First-principles data

CaZn(CO3)2 (R-3)
functional: r2SCAN
volume per atom: 10.7 Å³ per atom

LaCu4AsP2 (P4/nmm)
functional: r2SCAN
volume per atom: 15.9 Å³ per atom

SrCu2O4 (I4_1/a)
functional: r2SCAN+rVV10
volume per atom: 11.8 Å³ per atom

Mn3GaC (Pm-3m)
functional: r2SCAN
volume per atom: 12.6 Å³ per atom
measured: volume = 11.83 Å³/atom (diffraction)

Bi2AsS2 (P-1)
functional: rev-vdW-DF2
volume per atom: 28.1 Å³ per atom

Li2HgSnSe4 (Pc)
functional: r2SCAN+rVV10
volume per atom: 26.0 Å³ per atom

CaAuIn (Pnma)
functional: r2SCAN+rVV10
volume per atom: 23.5 Å³ per atom
measured: volume = 23.72 Å³/atom (diffraction)

LaAuO3 (Pbcm)
functional: PBEsol
volume per atom: 14.8 Å³ per atom
measured: volume = 15.02 Å³/atom (diffraction)

CuMg2InSe4 (Pmn2_1)
functional: r2SCAN
volume per atom: 25.5 Å³ per atom

keatite SiO2
functional: r2SCAN
volume per atom: 13.6 Å³ per atom
measured: volume = 13.34 Å³/atom (diffraction)

Bi7MnSb24Se48 (Cm)
functional: r2SCAN+rVV10
volume per atom: 28.3 Å³ per atom

SmIrIn (P-62m)
functional: r2SCAN
volume per atom: 21.9 Å³ per atom

N2O (Pnma)
functional: rev-vdW-DF2
volume per atom: 16.0 Å³ per atom

ScGa2 (Imma)
functional: r2SCAN+rVV10
volume per atom: 17.5 Å³ per atom
measured: volume = 18.06 Å³/atom (diffraction)

Mg3Hg2S5 (I-4m2)
functional: r2SCAN+rVV10
volume per atom: 23.6 Å³ per atom

Nb3Te2 (I4/mmm)
functional: r2SCAN+rVV10
volume per atom: 22.6 Å³ per atom

Li4Cr5Ti3O16 (Cm)
functional: r2SCAN+U
volume per atom: 9.9 Å³ per atom

TlGaSe2 (I4/mcm)
functional: r2SCANh
volume per atom: 26.6 Å³ per atom
measured: volume = 26.01 Å³/atom (diffraction)

Mg3Mn4Si4 (Immm)
functional: r2SCAN
volume per atom: 16.2 Å³ per atom

Li5Ag4 (I4/mmm)
functional: r2SCAN
volume per atom: 16.4 Å³ per atom

KTlCO3 (C2/c)
functional: r2SCAN+rVV10
volume per atom: 15.8 Å³ per atom

Ba4Mg(CN2)4F2 (I-4)
functional: HSE06
volume per atom: 17.9 Å³ per atom

pyrochlore Sm2Ti2O7
functional: r2SCAN
volume per atom: 12.2 Å³ per atom

ErRhIn (P-62m)
functional: LDA
volume per atom: 19.4 Å³ per atom
measured: volume = 20.55 Å³/atom (diffraction)